When Au6Ag (P4/mmm, no. 123) is calculated with EAM (force field), the elastic modulus C44 is 42.74 GPa, the isotropic Poisson ratio (VRH) is 0.408, the isotropic aggregate V_P is 3.333 km s⁻¹, the isotropic aggregate V_S is 1.314 km s⁻¹ and the Debye temperature from elastic wave velocities is 169.0 K.
When Sc6WO12 (R-3, no. 148) (+3.6% shear strain between [1-100] and [0001]) is calculated with hybrid DFT (HSE06), the average nearest-neighbor distance is 1.989 angstrom, the shortest center-to-vertex distance in the O coordination polyhedron is 1.900 angstrom and the largest O–ligand distance in the first coordination shell is 2.226 angstrom.
When Y3NiAl3Ge2 (P-62m, no. 189) is calculated with DFT (r2SCAN), the phonon-induced electrical resistivity parallel to the basal plane at 300 K is 43.20 μΩ cm, the phonon-limited resistivity along the c axis at 300 K is 58.23 μΩ cm, the λ is 0.416 and the mean free path of electrons at 300 K is 5.607 nm.
As measured, CuAlSe2 (I-42d) has a band gap of 2.67 eV (chalcopyrite, 298 K). When chalcopyrite CuAlSe2 (I-42d, no. 122) is calculated with evGW0@r2SCAN, the theoretical E_g (direct) is 2.036 eV.
When K2NiF4-type Ba2SnO4 is calculated with GW (G0W0@HSE06), the theoretical bandgap is 5.0 eV.
We ran PBEsol on HSE06 bands + SOC on LiAuH2 (R-3m, no. 166) (-1.5% uniaxial strain along [0001]) and found that its isotropic average of the electron mobility at T = 300 K is 1424 cm2/V·s, its electron mobility μ_e in the loading direction at T = 300 K is 400.5 cm2/V·s and its average electron mobility perpendicular to the stress at 300 K is 1935 cm2/V·s.
When MgY3O (Pm-3m) is calculated with DFT-PBEsol, the formation energy is -1.3 eV/atom.
In the lab, Ni (Fm-3m) shows a saturation moment per atom of 0.604 μB (extrapolated to 0 K). We ran vdW-DF-C09 on hcp Ni (P63/mmc) and found that its magnetization M is 0.6 Bohr magnetons per atom.
When Hf4C2AsTe (P-6m2) is calculated with hybrid DFT (HSE06), the formation energy is -1.0 eV/atom.
When Ti6Si2C (P-62m, no. 189) is calculated with MACE-MPA-0 (machine-learned potential), the Hill-averaged shear modulus G_H is 73.31 GPa, the VRH-averaged elastic modulus E is 187.6 GPa, the elastic modulus C11 is 212.7 GPa, the elastic modulus C12 is 104.0 GPa, the elastic modulus C13 is 103.7 GPa and the elastic modulus C33 is 228.8 GPa.
When W3Fe (Cmmm, no. 65) is calculated with DFT (LDA) (remark: doubtful: it includes the strain energy of another functional's geometry), the formation energy is 0.1 eV/atom.
In the lab, MgNb2O6 (Pbcn) shows a highest zone-centre phonon of 906.8 cm⁻¹ (powder, doped, Raman). When MgNb2O6 (C2/m, no. 12) is calculated with hybrid DFT (HSE06) (remark: without LO-TO splitting), the highest-frequency Γ mode without LO–TO splitting is 897 cm^-1.
When VMnZn (I4mm) is calculated with DFT (r2SCAN), the lowest zone-centre optic mode frequency (negative when imaginary) is 180.0 cm^-1.
We ran DFT (r2SCAN) on Cu2ZnSnSeSTe2 (Cm, no. 8) and found that its lowest zone-centre optic mode frequency (negative when imaginary) is 55.10 cm^-1.
When MgGa2SnAs4 (I-42m, no. 121) is calculated with r2SCAN0, the theoretical E_g (direct) is 1.915 eV.
When RbK2TlBr4 (P2/m, no. 10) is calculated with RS-DDH+SOC, the theoretical bandgap is 5.7 eV.